CuMoTi2 (space group Fm-3m) by PET-OMat-S (machine-learned potential) => average volume per atom 15 Å³/atom
D019 Ni3Sn, at 2 GPa by OFR2 => average volume per atom 12 Å³/atom [lab value: Ni3Sn (P63/mmc) at ambient pressure: volume = 12.89 Å³/atom (diffraction)]